First-principles data

Formula & Symmetry & Case & experimental value & Theory & Result \\
\hline
Ga1 P1 Se4 & I-4 & (001) in-plane biaxial strain of -1.2% & - & PET-OMat-S (machine-learned potential) & cell volume per atom 27.9 Å³/atom \\
wurtzite CdTe & P63mc & -2% biaxial strain in the (0001) plane & unstrained CdTe (F-43m): hole mass 0.72 mₑ (of the heavy hole) & LDA & hole effective mass m$_{h}$* harmonically averaged over directions 0.161 m_e; energy relative to the unstrained structure 6.583 meV per atom; average in-plane stress (tensile positive) -1.604 GPa \\